DFT results

At the r2SCAN meta-GGA level, the point defect Sb_Si (4-fold site) in Sr2Pd4ZnSi3 (P-4m2, #115) (1/12 substitution) shows an average DOS within approximately ±0.4 eV of the Fermi level of 0.458 states/eV per atom.

According to r²SCANh, the point defect Rh_Mo in 2H-MoSe2 (1/8 substitution) has a total magnetic moment per cell of 3 μ_B and a highest spin moment of any atom of 1.014 μ_B.

According to r²SCAN+D3(BJ), the point defect P_Te (site 3 of 3) in In4Ga2Te3Se3 (P3m1, #156) (1/9 substitution) has an energy of substitution of 1.24 eV.

According to HSE06 hybrid DFT, a slab cut parallel to the (110) plane of Mg8La (t_film ≈ 14 Å, surface ∥ parent {100}_cubic, outermost Mg → In) has a theoretical energy gap of 0.00 eV.

According to GGA-PBEsol, the neutral point defect v_Ni (14-fold site) in Au2Ni3Sn2 (R-3m, #166) (28-atom simulation cell, with respect to the elemental phases) has an E_form of 0.20 eV.

According to WC, the (0001) surface plane of YGa3 (R-3m, #166) (9.2 Å thick film) has an average DOS within approximately ±0.2 eV of the Fermi level of 0.694 states/eV per atom.

According to r2SCAN meta-GGA, NbNi (Pmma, #51) has an average DOS within approximately ±0.4 eV of the Fermi level of 0.957 states/eV per atom.

According to DFT-LDA, the point defect Ag_Si in reidite (ZrSiO4) (1/4 substitution) has a total magnetic moment per cell of 1 μ_B and a highest spin moment of any atom of 0.270 μ_B.

According to HSE06 hybrid DFT, the (11-20) surface of Hf2CSn (R3m) (8.2 Å film) (remark: doubtful: it includes the strain energy of another functional's geometry) has an E_surf of 2.18 J/m2.

According to HSE06 hybrid DFT, a slab cut parallel to the (010) plane of Mg2BN2Br (≈10 Å thick, B → P substitution at the outermost B sites) has an ionisation energy of 5.47 eV.

At the GGA-PBEsol level, the (1 0 0) surface plane of MnNi4Ge (C2/m, #12) (15.0 Å thick film) shows an E_vac − E_F of 4.59 eV.

According to HSE06 hybrid DFT, Sn7Si5 (Cm, #8) has a formation energy of 0.22 eV atom⁻¹.

At the r2SCAN meta-GGA level, I substituting for S (site 1 of 2) in Y4CS3 (I4/mmm) (1 in 12) shows an energy of substitution of 3.70 eV.

At the GGA-PBEsol level, Ti2V2GaS8 (Imm2, #44) shows an average DOS within approximately ±0.4 eV of the Fermi level of 0.516 states/eV per atom, a spin polarization near E_F of -1.23 % and a highest spin moment of any atom of 0.325 μ_B.

At the GGA-PBEsol level, Fe substituting for Al (site 2 of 2) in CaAl4O7 (C2/c) (1 in 16) shows a theoretical widest DOS gap near the Fermi level E_F of 1.606 eV and a theoretical ε(lowest unoccupied) − ε(highest occupied) of 1.606 eV.

At the r²SCAN+rVV10 level, the neutral point defect v_Hf in BaPbHf2O6 (Amm2, #38) (supercell size: 40 atoms) shows a theoretical widest DOS gap near the Fermi level E_F of 2.889 eV and a theoretical ε(lowest unoccupied) − ε(highest occupied) of 0.802 eV.

According to vdW-DF-C09, the (1 0 0) surface plane of Ir3Cu4Al3 (P2/m, #10) (5.6 Å thick film) has an average DOS within approximately ±0.2 eV of the Fermi level of 0.492 states/eV per atom.

At the GGA-PBEsol level, the neutral point defect O_i in FeIrGa (P-62m, #189) (supercell size: 27 atoms) shows an average DOS within approximately ±0.4 eV of the Fermi level of 0.677 states/eV per atom, a spin polarization near E_F of -25.90 %, a total magnetic moment per cell of 26.25 μ_B and a highest spin moment of any atom of 2.778 μ_B.

According to DFT-LDA, the point defect Mg_Al (next to 2 P and 2 Sb) in In2AlPSb2 (Cm, #8) (1/6 substitution) (remark: doubtful: it includes the strain energy of another functional's geometry) has an energy of substitution of -0.02 eV.

At the r2SCAN meta-GGA level, the (1 0 0) surface plane of Cu2Zn3 (Fdd2, #43) (6.5 Å thick film) (remark: doubtful: the cells may differ in a second way, such as a distortion that only some of them made, so their differences needn't come from the stated change) shows an average DOS within approximately ±0.2 eV of the Fermi level of 0.326 states/eV per atom.

According to GGA-PBEsol, Sc4Ag2CuAl (R-3m, #166) has an average DOS within approximately ±0.4 eV of the Fermi level of 0.892 states/eV per atom.

According to r²SCAN+rVV10, a neutral Si vacancy (site 4 of 5) in Pt2Ni6Ge3Si5 (Pm) (32-atom cell, from the pure elements) has an E_form of 2.01 eV.

At the r²SCAN+rVV10 level, the (1 0 0) surface plane of Co2PdSi2 (P4/mbm, #127) (13.2 Å thick film) (remark: doubtful: the cells may be in different spin or electronic states, so their differences needn't come from the stated change) shows an average DOS within approximately ±0.2 eV of the Fermi level of 0.622 states/eV per atom.

At the r2SCAN meta-GGA level, a slab cut parallel to the (100) plane of MgHf2Ni2 (film thickness ~7 Å, plane indexed on the ordered lattice) shows an average DOS within approximately ±0.2 eV of the Fermi level of 0.749 states/eV per atom.

At the OFR2 level, the neutral point defect N_i in hP16-WB3 (P63/mmc, #194) (supercell size: 48 atoms) shows an average DOS within approximately ±0.4 eV of the Fermi level of 0.158 states/eV per atom.

At the r2SCAN meta-GGA level, the (1 1 0) surface plane of CaYAuAg (F-43m, #216) (10.1 Å thick film) shows an average DOS within approximately ±0.2 eV of the Fermi level of 0.741 states/eV per atom.

At the GGA-PBEsol level, the (1 1 0) surface plane of InSnI3 (C2/m, #12) (4.3 Å thick film) shows a theoretical energy gap of 2.27 eV.

At the r2SCAN meta-GGA level, the neutral point defect v_Zn (8-fold site) in La2Au3Zn6 (P31m, #157) (supercell size: 33 atoms) shows an avg. 1NN radial relaxation around the defect (+ outward, − inward) of -0.002 Å and a maximum host-atom displacement of 0.188 Å.

According to r2SCAN meta-GGA, YSeF (P21/m) has a lattice parameter a of 9.983 Å, a lattice parameter b of 4.086 Å, a c of 13.03 Å and an angle between the a and c axes of the conventional cell of 104.7 degrees. Measurements on it find a = 9.962 Å (X-ray diffraction, on the paper's own axes).

According to mBEEF, the (1 1 0) surface plane of HfZr2Cu (P4/mmm, #123) (4.4 Å thick film) has an average DOS within approximately ±0.2 eV of the Fermi level of 1.026 states/eV per atom.

At the r2SCAN meta-GGA level, the neutral point defect v_Ti (site 3 of 3) in Ti6RuAlC4 (P-6m2, #187) (supercell size: 48 atoms) shows an average DOS within approximately ±0.4 eV of the Fermi level of 0.389 states/eV per atom.

At the r2SCAN meta-GGA level, the (1 0 0) surface plane of Hf2Ga5 (P4/mbm, #127) (9.3 Å thick film) (remark: doubtful: it includes the strain energy of another functional's geometry) shows an E_surf of 1.55 J/m2.